Ga3Te2 in C2/m, monoclinic; MACE-MPA-0 (machine-learned potential); volume 25.6 Å³/atom
Ru2GeGa in P4/mmm, tetragonal; DFT (LDA); volume 13.2 Å³/atom
TaAgZn2 in P4mm, tetragonal; DFT (LDA); volume 14.9 Å³/atom
MoCo in P4/mmm, tetragonal; DFT (PBEsol); volume 12.5 Å³/atom
normal spinel magnesium orthostannate in Fd-3m, cubic; PET-OMAD-S (machine-learned potential); volume 11.3 Å³/atom
Sn2TiS3Se3 in P3m1, trigonal, P = 1 GPa; rVV10; volume 23.4 Å³/atom
B2 VRu, biaxially strained by +3% in the (110) plane; hybrid DFT (HSE06); volume 13.4 Å³/atom; vs expt.: unstrained VRu (Pm-3m): volume 13.50 Å³/atom (diffraction)
BaSrCu3O5 in Amm2; SOGGA; volume 13.7 Å³/atom
NbW2Mo9 in Immm, -0.75% biaxial strain in the (010) plane; HISS; volume 15.4 Å³/atom
Ge2SSe3 in Cm; rev-vdW-DF2; volume 28.8 Å³/atom
K2GaBC2 in C2/m; hybrid DFT (HSE06); volume 14.7 Å³/atom
In3GaN4 in P-43m; PET-MAD-S 1.6+D3(BJ) (machine-learned potential); volume 14.3 Å³/atom